{"formula": "Cs2Au5In8", "sg": "P3m1", "case": "spin-orbit: if heavy", "xc": "Ziman's formula (on r2SCAN's electron-phonon coupling, with PBEsol's spin-orbit correction)", "rise of the phonon-limited resistivity with temperature at 300 K in r2SCAN, with any correction for spin-orbit coupling [% per K]": 0.341}
{"formula": "triclinic Al16 Li8 N32 Nb5 V3", "sg": "P1", "case": "(001) face", "xc": "r2SCAN", "surface energy [J/m2]": 1.83}
{"formula": "monoclinic As2 Co1 Fe2 P4", "sg": "P2_1/c", "xc": "r2SCAN", "density [g/cm³]": 6.09, "energy above competing phases [meV/atom]": 42, "cohesive energy [eV/atom]": 4.07}
{"formula": "cubic O1 Sc3 Zn1", "sg": "Pm-3m", "xc": "PBEsol", "shear modulus [GPa]": 82, "Young's modulus [GPa]": 197}
{"formula": "rhombohedral Bi1 Pb1 Te2", "sg": "R-3m", "xc": "r2SCAN+rVV10", "spin polarisation of the current, negative for the minority spin [%]": 0.00, "root-mean-square Fermi velocity [10⁵ m/s]": 9.72, "lowest plasma frequency of any direction [eV]": 4.71, "resistivity times mean free path [10⁻¹⁶ Ω m²]": 12.1, "resistivity times mean free path, along the best axis [10⁻¹⁶ Ω m²]": 10.1, "resistivity times mean free path, along the worst axis [10⁻¹⁶ Ω m²]": 20.2}
{"formula": "La3Cu3Bi4", "sg": "I-43d", "xc": "r2SCAN+rVV10", "volume [Å³/atom]": 25.2}
{"formula": "cubic NbFeSb (niobium iron antimonide)", "sg": "F-43m", "xc": "r2SCAN", "electronic permittivity by r2SCAN": 22.03}
{"formula": "monoclinic Ce1 Cu2 O4 Sr1", "sg": "P2/m", "case": "temperature: 300, grain: 50", "xc": "Boltzmann equation in the hybrid HSE06", "mean lattice thermal conductivity at 300 K by the Boltzmann equation in HSE06 [W/(m K)]": 12.17, "lattice thermal conductivity in its worst direction at 300 K by the Boltzmann equation in HSE06 [W/(m K)]": 9.00, "ratio of the best direction's lattice thermal conductivity to the worst's at 300 K by the Boltzmann equation in HSE06": 1.99, "mean width of the phonons, as a share of their frequency, at 300 K by the Boltzmann equation in HSE06 [%]": 2.16, "share of the lattice thermal conductivity that is tunnelling between modes at 300 K by the Boltzmann equation in HSE06 [%]": 1.48, "mean lattice thermal conductivity in HSE06 at 300 K in grains of 50 nm [W/(m K)]": 4.9}
{"formula": "hexagonal B1 Ge1 Na1 O3", "sg": "P6_3", "xc": "HSE06", "remark": "without LO-TO splitting", "highest zone-center phonon frequency [cm-1]": 1249}
{"formula": "WMoO4", "sg": "Cmmm", "case": "temperature: 300, mass of: W, mass: 96.0", "xc": "Boltzmann equation in r2SCAN+U, with W's mass set to 96", "remark": "without scattering by spins", "lattice thermal conductivity along b at 300 K by the Boltzmann equation in r2SCAN+U, with one element's mass changed [W/(m K)]": 30.54, "lattice thermal conductivity along c at 300 K by the Boltzmann equation in r2SCAN+U, with one element's mass changed [W/(m K)]": 66.26}
{"formula": "CdI2-type iridium ditelluride", "xc": "r2SCAN", "root-mean-square Fermi velocity [10⁵ m/s]": 6.45}
{"formula": "orthorhombic Cu1 Lu1 O3", "sg": "Pnma", "xc": "r2SCAN+U+rVV10", "volume [Å³/atom]": 10.4}
{"formula": "MgGa2Ge2As2", "sg": "R-3m", "xc": "r2SCAN+rVV10", "formation energy [eV/atom]": -0.30}
{"formula": "body-centered cubic sulfur(VI) fluoride", "measured": "SF6 (C2/m): volume = 12.64 Å³/atom (diffraction)", "xc": "r2SCAN+rVV10", "volume [Å³/atom]": 13.2}
{"formula": "tetragonal O12 Rb4 Si5", "sg": "P4_2/n", "xc": "r2SCAN", "formation energy [eV/atom]": -2.78}
{"formula": "naquite (iron monosilicide)", "measured": "FeSi (phase not stated): saturation moment per atom = 0.1 μB (5 K, disordered alloy, per Fe atom, magnetisation measurements)", "xc": "r2SCAN", "remark": "the magnetic order is undecided", "net magnetic moment [μB/atom]": 0.00}
{"formula": "hexagonal Ti3SiC2 (titanium carbosilicide)", "sg": "P6_3/mmc", "xc": "r2SCAN", "resistivity at 300 K of a square wire 8 nm wide in r2SCAN [μΩ cm]": 33.0}
{"formula": "trigonal Fe5 Sn1", "sg": "P-3m1", "xc": "r2SCAN", "net magnetic moment [μB/atom]": 2.18}
{"formula": "Cs3KHf2O6", "sg": "P63/mcm", "xc": "Boltzmann equation in the hybrid HSE06", "share of the lattice thermal conductivity that is tunnelling between modes at 300 K by the Boltzmann equation in HSE06 [%]": 13.00, "ratio of the best direction's lattice thermal conductivity to the worst's at 300 K by the Boltzmann equation in HSE06": 2.05, "lattice thermal conductivity in its worst direction at 300 K by the Boltzmann equation in HSE06 [W/(m K)]": 1.61, "mean width of the phonons, as a share of their frequency, at 300 K by the Boltzmann equation in HSE06 [%]": 4.40, "mean lattice thermal conductivity in HSE06 at 300 K [W/(m K)]": 2.73}
{"formula": "Cu2Al2Te3Se", "sg": "Fmm2", "xc": "r2SCAN+rVV10", "volume [Å³/atom]": 25.5}
{"formula": "CuGe2P3", "sg": "Cc", "xc": "r2SCAN", "net magnetic moment [μB/atom]": 0.00}
{"formula": "monoclinic Hg1 Pb1 S2", "sg": "C2/m", "xc": "PBEsol", "shear modulus [GPa]": 19, "Young's modulus [GPa]": 49}
{"formula": "trigonal Al1 Au2 O4 Rh1", "sg": "P-3m1", "xc": "HSE06", "theoretical least direct gap [eV]": 2.84, "theoretical band gap with spin-orbit coupling [eV]": 1.88}
{"formula": "monoclinic Cs2 S1 Te2", "sg": "P2_1", "case": "(001) face", "xc": "r2SCAN+rVV10", "ionization energy [eV]": 4.19}